Crystal & Symmetry & Case & Theory & Remark & Result & measured \\
\hline
La4Pd3Ag & Pmm2 & - & PBEsol & - & electronic DOS in a window of about ±0.4 eV centered on the Fermi energy 0.859 states/eV per atom & - \\
Ca₂Rh₃Pt & R-3m & magnesium at the calcium position, substituted fraction x = 1/8 & SCAN & - & electronic DOS in a window of about ±0.4 eV centered on the Fermi energy 0.762 states/eV per atom & - \\
Ir3PtGa4 & P4/mmm & Hg substituting for Ga (14-fold site), 1 in 16 & PBEsol & - & electronic DOS in a window of about ±0.4 eV centered on the Fermi energy 0.282 states/eV per atom & - \\
PdZn₅ & Amm2 & - & LDA & - & electronic DOS in a window of about ±0.4 eV centered on the Fermi energy 0.256 states/eV per atom & - \\
W₂Ru₅Ir & I4/mmm & neutral ruthenium vacancy (next to 8 Ru and 4 W), 32-atom supercell & r²SCAN & - & electronic DOS in a window of about ±0.4 eV centered on the Fermi energy 0.781 states/eV per atom & - \\
Fe₂P & Pnma & - & r²SCAN & doubtful: it relaxed to a cell whose proportions differ from the given one's by over 8% & electronic DOS in a window of about ±0.4 eV centered on the Fermi energy 0.441 states/eV per atom; spin polarisation in the vicinity of the Fermi level -44.96 %; highest spin moment of any atom 2.748 μB & Fe2P (P-62m): ordered moment 1.7 μB (single crystal, for Fe, 77 K, polarized neutron diffraction at liquid-nitrogen temperature) \\
TaMo10 & C2/m & neutral Ta-on-Mo antisite (site 3 of 5), 33-atom cell & LDA (VWN) & - & electronic DOS in a window of about ±0.4 eV centered on the Fermi energy 0.580 states/eV per atom & - \\
ScZrZn₂ & Fm-3m & neutral zirconium-on-scandium antisite, 32-atom supercell & HSE12s & - & electronic DOS in a window of about ±0.4 eV centered on the Fermi energy 0.597 states/eV per atom & - \\
Ta₄AlC₃ & P6₃/mmc & - & LDA & - & electronic DOS in a window of about ±0.4 eV centered on the Fermi energy 0.301 states/eV per atom & - \\
rhombohedral LaCuO₃ & - & arsenic at the copper position, substituted fraction x = 1/8 & HSE06 & doubtful: the cells may differ in a second way, such as a distortion that only some of them made, so their differences needn't come from the stated change & electronic DOS in a window of about ±0.4 eV centered on the Fermi energy 0.061 states/eV per atom & - \\
Hf₃Zr₂C₂N₃ & C2/m & titanium at the zirconium position, substituted fraction x = 1/6 & TM & - & electronic DOS in a window of about ±0.4 eV centered on the Fermi energy 0.235 states/eV per atom & - \\
Nb2VPd9 & P4/mmm & - & TASK & - & electronic DOS in a window of about ±0.4 eV centered on the Fermi energy 0.740 states/eV per atom; spin polarisation in the vicinity of the Fermi level 66.79 %; highest spin moment of any atom 2.643 μB & - \\